* BaPdSe2O6 (C2/c): SCAN0 computed energy gap 4.48 eV [experimental value: band gap 2.15 eV (powder, diffuse reflectance absorption edge)]
* monoclinic Cu₂Al₂Se₃S (Pm): GGA-PBEsol computed energy gap 2.13 eV
* orthorhombic B₄P₃Sb (Amm2), +1.5% strain along the [001] axis, no transverse cell relaxation: r²SCAN computed energy gap 0.49 eV
* ZrTiTa2Mo6 (Amm2): SCAN computed energy gap 0.00 eV
* tetragonal PtCu (P4/nmm), lattice parameters set to PtAu values: GGA-PBEsol computed energy gap 0.00 eV
* hexagonal ordered Ti₀.₅Hf₀.₅S₂ (P-6m2): PBEsol+DMFT computed energy gap 0.00 eV
* α-VIr (Cmmm): HSE12s computed energy gap 0.00 eV
* AuBiO2 (C2/m): GGA-PBEsol computed energy gap 0.77 eV
* triclinic BeZnSn₂Sb₃P (P1): HISS computed energy gap 0.81 eV
* orthorhombic CuBSSe (I2₁2₁2₁): HSE computed energy gap 2.58 eV
* CSe (Pnma): HSE06+D3 computed energy gap 4.19 eV
* orthorhombic Ta₂NbV₃Mn₆ (Cmmm), under biaxial strain of +3% in the (010) plane, other dimensions fixed: GGA-PBEsol computed energy gap 0.00 eV
* triclinic AlPS₃Se (P1): WC computed energy gap 1.83 eV
* hexagonal LiSnN (P6₃mc): HSE computed energy gap 1.42 eV
* 3R-MoSe₂, +1% strain applied along the [1-100] axis: TASK computed energy gap 1.25 eV [experimental value: MoSe2 (R3m): optical gap 1.54 eV (nanostructure, 1 layer, photoluminescence)]
* rhombohedral Ga₅NAs₄ (R3m): HSE computed energy gap 0.00 eV
* orthorhombic Ti₅In₃ (Cmmm): HSE12s computed energy gap 0.00 eV
* tetragonal RuNi₃Al₄ (P4/mmm): HISS computed energy gap 0.00 eV
* cubic NaK₃TiS₄ (P-43m), lattice parameters set to NaAg₃TiS₄ values: GGA-PBEsol computed energy gap 1.22 eV
* monoclinic NiGa₂S₄ (C2/m), -1.5% strain applied along the [010] axis: PBE0 computed energy gap 2.49 eV [experimental value: unstrained NiGa2S4 (trigonal layered, P-3m1): optical gap 1.5 eV (single crystal, reflectance with Kramers-Kronig analysis)]
* rhombohedral Sc₂LaAl₉ (R-3m): HSE12+SOC computed energy gap 0.00 eV
* BaRh3B2 (P6/mmm), +1% biaxial strain in the (0001) plane: mBEEF computed energy gap 0.00 eV
* monoclinic Li₂ZnSnSe₂Te₂ (C2): HSE computed energy gap 1.72 eV
* YLiO2 (P63/mmc): M08-SO computed energy gap 6.95 eV
* tetragonal ordered Mg₀.₆Cd₀.₄Se (I-4m2): M05 computed energy gap 3.71 eV
* 2H-WS2 (P63/mmc), -3% uniaxial strain along [1-100]: B3LYP computed energy gap 2.10 eV [experimental value: unstrained WS2 (2H, P63/mmc): band gap 1.3 eV (indirect)]
* orthorhombic WP₂ (Immm): r²SCAN+rVV10 computed energy gap 0.00 eV [experimental value: WP2 (Cmc21): band gap 0 eV (a metal, no gap)]
* trigonal TiSnTaSe₆ (P3m1), (10-10)-plane biaxial strain: +1%: HSE06+D3(BJ) computed energy gap 0.00 eV
* orthorhombic ZnAsTe (Pmn2₁), lattice parameters set to CoAsTe values: HISS computed energy gap 0.00 eV
* monoclinic KAsF₄ (C2): HSE computed energy gap 6.31 eV
* SrPdP (P-6m2): mBEEF computed energy gap 0.00 eV
* Cs3OI (Pm-3m): HISS+SOC computed energy gap 2.09 eV